Computed values

Task: estimate the DFT-PBE result for NaLaTi₂O₆ [I4̄2m] (under uniaxial strain of -1.5% in the [001] direction).
Answer: theoretical smallest direct gap 1.997 eV

Q: What does WC give for BaPbTi2O6 [Fm-3m]?
A: The theoretical smallest direct gap is 1.908 eV.

Q: What does HSEsol give for cubic PbHfO3 [Pm-3m] (started as Pm-3m)?
A: The theoretical smallest direct gap is 3.439 eV.
When PbHfO3 (perovskite, Pbam) is measured, the band gap is 3.4 eV (optical measurement).

Task: estimate the DFT-PBE result for Ba3HfZr2O9 [Cmmm] (+3% biaxial strain in the (001) plane).
Answer: theoretical smallest direct gap 3.297 eV

Q: What does HSEsol give for SrCaTi₂O₆ [I4̄2m]?
A: The theoretical smallest direct gap is 3.641 eV.

Task: estimate the GLLB-SC result for PbTiO3 [Amm2].
Answer: theoretical smallest direct gap 4.003 eV

Task: estimate the SCAN result for a sheet of GeTaVS₆ (in-plane uniaxial ε = +6%, ⊥ shortest lattice translation, other dimensions kept constant).
Answer: theoretical smallest direct gap 0.304 eV

Task: estimate the HSE06@PBE result for rhombohedral LaAlO₃ [R3̄c] (under uniaxial strain of +2.4% in the [11̄00] direction).
Answer: theoretical smallest direct gap 5.359 eV
Measurements on unstrained LaAlO3 (R-3c) find a band gap of 5.6 eV (single crystal, optical measurement).

Q: What does HSE06+D3(BJ) give for Bi₂O₂S [I4/mmm]?
A: The theoretical smallest direct gap is 2.325 eV.

Task: estimate the DFT-r2SCAN result for a sheet of PbSe (on the lattice of SnSe) (remark: doubtful: it relaxed to a cell whose proportions differ from the given one's by over 8%).
Answer: theoretical smallest direct gap 1.522 eV

Task: estimate the DFT-HSE06 result for Sc₂Ge₂S₅ [P3̄m1].
Answer: theoretical smallest direct gap 1.364 eV

Q: What does GW (G0W0@PBE) give for InGaTe₂ [P6̄m2] (remark: doubtful: the step to a band edge, which was taken from another method's bands, may not hold here)?
A: The theoretical smallest direct gap is 0.787 eV.

Task: estimate the PBE0@PBE result for GeSi₇C₈ [P3m1] (under uniaxial strain of +1% in the [0001] direction).
Answer: theoretical smallest direct gap 5.027 eV

Task: estimate the BLYP result for GeSi3 [C2/m].
Answer: theoretical smallest direct gap 1.060 eV

Task: estimate the PBE+D3 result for CdZn₂S₃ [I4̄m2] (under biaxial strain of +1% in the (001) plane).
Answer: theoretical smallest direct gap 1.534 eV

Task: estimate the DFT-PBE result for CSi₄ [C2].
Answer: theoretical smallest direct gap 0.697 eV

Task: estimate the HSE06@PBE result for double perovskite LiBa₂ReO₆.
Answer: theoretical smallest direct gap 3.629 eV

Q: What does DFT-PBEsol give for 2H-WSe₂ (under +3% shear between [11̄00] and [0001])?
A: The theoretical smallest direct gap is 1.552 eV.
Experimentally, unstrained WSe2 (P63/mmc) has a smallest direct gap of 1.62 eV (spectroscopic ellipsometry).

Q: What does PBE0 give for SnSi₅ [P3m1] (under biaxial strain of +1% in the (0001) plane)?
A: The theoretical smallest direct gap is 1.597 eV.

Q: What does HSE06@PBE give for a sheet of Sb₂S₃?
A: The theoretical smallest direct gap is 1.465 eV.

Task: estimate the DFT-PBE result for α-PbO2-type GeO₂.
Answer: theoretical smallest direct gap 1.094 eV
As measured, GeO2 (rutile, P42/mnm) has a band gap of 4.68 eV (10 K, optical absorption).

Q: What does HSE06@PBE give for SiO₂ [Fddd]?
A: The theoretical smallest direct gap is 7.535 eV.
In the lab, SiO2 (P42/mnm) shows an optical gap of 8.75 eV (single crystal, 290 K, optical absorption threshold).

Task: estimate the GW (G0W0@LDA) result for Li3As [Fm-3m].
Answer: theoretical smallest direct gap 3.160 eV

Q: What does optB88-vdW+U give for CaPbZrTiO6 [Pm]?
A: The theoretical smallest direct gap is 3.345 eV.